First-principles data

Formula & Space group & Method & Calculated band gap [eV] & experimental value \\
\hline
AgCl & F-43m & rev-vdW-DF2 & 1.08 & AgCl (Fm-3m): band gap = 3.25 eV (4.2 K, optical absorption) \\